Calculated properties

A15 trichromium silicide by RPBE -> energy of formation -0.30 eV/atom; vs measured: formation enthalpy -138 kJ/mol (298 K)
gold monoselenide (AuSe) (C2/m, No. 12) by MS2 -> lattice constant a 8.697 Å, lattice constant b 3.676 Å, lattice constant c 6.229 Å, cell angle β 105.56 degrees; vs measured: a = 8.355, b = 3.663, c = 6.262 Å (X-ray diffraction, on the paper's own axes)
barium magnesium tetrafluoride (BaMgF4) (Cmc2_1, No. 36) by revPBE+D3 -> static permittivity 12.2; vs measured: BaMgF4 (Cmc21): static permittivity 10 (film)
bismuth selenide iodide (BiSeI) (Pnma, No. 62) by PBE0 -> calculated least direct gap 2.93 eV; vs measured: BiSeI (Pnma): smallest direct gap 1.39 eV (film, room-temperature photoluminescence peak)
cubic Laves phase ZrCr2 by BLYP -> energy of formation -0.04 eV/atom
ilmenite nickel titanium trioxide by r²SCAN -> spin moment of Ni 1.62 μB; vs measured: ordered moment 2.3 μB (for Ni, neutron diffraction)
scheelite SrWO4 (I41/a) by PBE+U (remark: without LO-TO splitting) -> top optical phonon 897 cm-1; vs measured: highest zone-centre phonon 921 cm⁻¹ (room-temperature Raman scattering)
boron nitride (BN) (F-43m, No. 216) by rVV10 -> bulk modulus 361 GPa; vs measured: bulk modulus 369 GPa (cubic)
Na2Ti2As2O (I4/mmm, No. 139) by HSEsol -> lattice constant a 4.022 Å, lattice constant c 15.155 Å; vs measured: a = 4.081, c = 15.331 Å (anti-K2NiF4 type, 310 K, powder neutron diffraction)
B1 common salt, using the r²SCAN-relaxed structure by evGW0 -> calculated band gap 8.99 eV; vs measured: band gap 8.7 eV (single crystal, direct)
magnetite (triiron tetraoxide) by GGA-PBEsol -> longitudinal speed of sound 6.88 km/s, transverse speed of sound 3.20 km/s, Debye temperature 497 K; vs measured: longitudinal speed of sound 7.4 km/s (magnetite), transverse speed of sound 3407 m/s (magnetite, inverse spinel, single crystal, isotropic aggregate average from single-crystal constants, GHz ultrasonic interferometry), Debye temperature 314 K (300 to 800 K, effective value for Fe on octahedral B site only, from recoil-free fraction, Mössbauer line areas)
rhombohedral germanium(II) telluride by SCAN -> lattice constant a 4.180 Å, lattice constant c 10.534 Å; vs measured: a = 4.165, c = 10.67 Å (rhombohedral distorted rocksalt, 309 K, hexagonal setting, neutron powder diffraction)
columbium (Nb) (Im-3m, No. 229) by HSE06+D3 -> lattice constant a 3.234 Å; vs measured: a = 3.301 Å (cubic)
zinc-blende boron monophosphide (F-43m, No. 216) by DFT-LDA -> elastic constant C33 358 GPa, elastic constant C44 194 GPa, elastic constant C66 194 GPa; vs measured: C44 160 GPa (zincblende, 298 K, Brillouin scattering)
monoclinic GaTe (C2/m) by r2SCAN0 -> energy of formation -0.52 eV/atom; vs measured: formation enthalpy -0.40835 eV/atom (298 K, calorimetry)
magnesite (magnesium carbonate) by BLYP -> isotropic shear modulus 60.1 GPa, isotropic Young's modulus 150 GPa, isotropic Poisson's ratio 0.248, elastic constant C11 228 GPa, elastic constant C12 67.9 GPa, elastic constant C13 48.1 GPa; vs measured: shear modulus 68 GPa (magnesite), Young's modulus 169.7 GPa (magnesite), Poisson's ratio 0.25, C11 259 GPa (magnesite), C12 75.6 GPa (magnesite), C13 58.8 GPa (ultrasonic)
KInS2 (C2/c, No. 15), geometry optimized at the r²SCAN+rVV10 level by DD-RSH-CAM with spin-orbit coupling -> calculated least direct gap 4.18 eV
KCu3S2 (C2/m, No. 12) by rVV10 -> lattice constant a 14.707 Å, lattice constant b 3.928 Å, lattice constant c 8.296 Å, cell angle β 113.73 degrees; vs measured: a = 14.773, b = 3.946, c = 8.182 Å (single crystal, X-ray diffraction, on the paper's own axes)
Nb3Se5Cl7 (P2_1/m, No. 11) by revPBE+D3 -> volume 23.5 Å³/atom; vs measured: volume 24.81 Å³/atom (diffraction)
tetragonal CsAuI3 perovskite (I4/mmm, No. 139) by rev-vdW-DF2 -> calculated least direct gap 0.43 eV; vs measured: band gap 1.06 eV (powder, optical absorption edge)
Cs2Sb (Pnma, No. 62) by r2SCAN+D3 -> lattice constant a 16.134 Å, lattice constant b 6.374 Å, lattice constant c 11.164 Å; vs measured: a = 15.985, b = 6.319, c = 10.995 Å (diffraction, on the paper's own axes)
cobalt titanium trioxide (CoTiO3) (R-3, No. 148) by rev-vdW-DF2 -> spin moment of Co 2.41 μB; vs measured: ordered moment 3.08 μB (for Co, at 1.5 K, by neutron diffraction, on a powder)
orthoferrite YbFeO3 (Pnma) by r2SCAN+U, corrected for spin-orbit coupling -> calculated band gap 0.51 eV; vs measured: optical gap 2.1 eV (orthorhombic)
α-BaZn2As2 (Pnma) by optB86b-vdW -> energy of formation -0.73 eV/atom
CuAl2-type iron digermanide by r2SCANh -> volume 14.6 Å³/atom
Sr2SnS3F2 (Pnma, No. 62) by r2SCAN+D4 -> lattice constant a 5.942 Å, lattice constant b 18.856 Å, lattice constant c 5.942 Å; vs measured: a = 5.936, b = 18.842, c = 5.949 Å (diffraction, on the paper's own axes)
silver orthomolybdate (Ag2MoO4) (Fd-3m, No. 227) by revPBE (remark: without LO-TO splitting) -> top optical phonon 830 cm-1; vs measured: highest zone-centre phonon 873 cm⁻¹ (powder, micro-Raman)
rock-salt strontium monoselenide by r2SCANh -> energy of formation -2.42 eV/atom; vs measured: formation enthalpy -385.8 kJ/mol (298 K)
AlB2-type yttrium diboride by PET-OMat (a learned potential that was trained on PBE), at its own relaxed structure and not DFT's -> volume 12.1 Å³/atom; vs measured: volume 11.98 Å³/atom (diffraction)
RbOs2O6 (Fd-3m) by LAK (remark: in its own antiferromagnetic order) -> net moment 0.00 μB/atom
iridarsenite (iridium diarsenide), using the r²SCAN-relaxed structure by evGW0 -> calculated band gap 1.26 eV; vs measured: optical gap 1.0 eV (298 K, approximate)
Tl2TeBr6 (P4/mnc, No. 128) by PBE0 -> lattice constant a 7.541 Å, lattice constant c 11.187 Å; vs measured: a = 7.468 Å (X-ray powder diffraction)